Simulation summary

- ThOHI (No. 166): rVV10 atomic volume 20.2 Å^3/atom
- InGa₃Al₄P₈ (No. 160): DFT-PBEsol calculated energy band gap 1.08 eV
- Hf₆Al₃CN₂ (No. 12): optB88-vdW density of electronic states g(E) within roughly 0.4 eV on either side of the Fermi level 0.320 states/eV per atom
- Li2O (Pnma), -1% uniaxial strain along [010]: DFT-PBEsol (remark: without LO-TO splitting) highest Γ-point phonon frequency 672 cm-1; vs experiment: unstrained Li2O (antifluorite, Fm-3m): highest zone-centre phonon = 520 cm⁻¹ (powder, Raman spectroscopy)
- Ag₂Au₂Sn (No. 8): DFT-r2SCAN average distance from Ag to its 12 nearest neighbors 2.975 angstrom, average distance from Au to its 12 nearest neighbors 2.972 angstrom
- HfZrS₄ (No. 164), 2/2 superlattice: rev-vdW-DF2 atomic volume 22.2 Å^3/atom
- NaAg₃HfS₄ (No. 215): ωB97X calculated energy band gap 6.80 eV
- Ca₂AgInS₄ (No. 8): DFT-r2SCAN E_f -1.37 eV per atom
- Ta₄Ga₂CN (No. 164): DFT-r2SCAN atomic volume 13.9 Å^3/atom
- ZrCu2Si2 (I4/mmm): PET-OMat-S (machine-learned potential) (remark: without LO-TO splitting) highest Γ-point phonon frequency 509 cm-1
- HfTa₂Al₄ (No. 139): SevenNet-0 (machine-learned potential) lowest zone-center optical phonon frequency (negative if imaginary) -27.78 cm-1
- BaMgTe2 (Cmcm): SOGGA (remark: without LO-TO splitting) highest Γ-point phonon frequency 286 cm-1
- TiMoS₂Te₂ (No. 156): SCAN+rVV10 (remark: doubtful: the gap is so narrow that the bands may be crossed or inverted) calculated minimum direct band gap 0.560 eV
- GaAl₃N₃As (No. 156): BEEF-vdW density of electronic states g(E) within roughly 0.2 eV on either side of the Fermi level 0.156 states/eV per atom
- NaAlS2 (C2/c), on the lattice of InAlS2: DD-RSH-CAM calculated minimum direct band gap 5.134 eV
- Nb2Mo2CN2 (Imm2): DFT-r2SCAN atomic volume 11.5 Å^3/atom
- CuHg₂InS₄ (No. 8): DFT-HSE06 calculated minimum direct band gap 0.744 eV
- Ca₃La₂ (No. 12): HISS density of electronic states g(E) within roughly 0.4 eV on either side of the Fermi level 0.995 states/eV per atom
- SrLaAgSe₃ (No. 63): DFT (LDA) (remark: doubtful: it includes the strain energy of another functional's geometry) E_f -1.55 eV per atom
- elpasolite K₂NaInF₆: DFT-r2SCAN atomic volume 15.6 Å^3/atom
- Sb₂Al₂PAs₃ (No. 160): BEEF-vdW density of electronic states g(E) within roughly 0.2 eV on either side of the Fermi level 0.374 states/eV per atom
- MgRuSn2O6 (C2/m): MVS magnetic moment 0.06 Bohr magnetons per atom
- Cu₃Sn (No. 194), biaxially strained by -1% in the (0001) plane: DFT-r2SCAN lattice constant a 5.481 angstrom, c-axis lattice parameter 4.277 angstrom, crystal density 9.232 g/cm³, mean nearest-neighbour (NN) spacing 2.602 angstrom, min. Cu–1NN distance 2.562 angstrom, distance from Cu to its farthest first-shell neighbor 2.919 angstrom; vs experiment: unstrained Cu3Sn (phase not stated): density = 8.9 g/cm³ (298 K)
- MgTiPdIn (No. 216): rSCAN atomic volume 17.7 Å^3/atom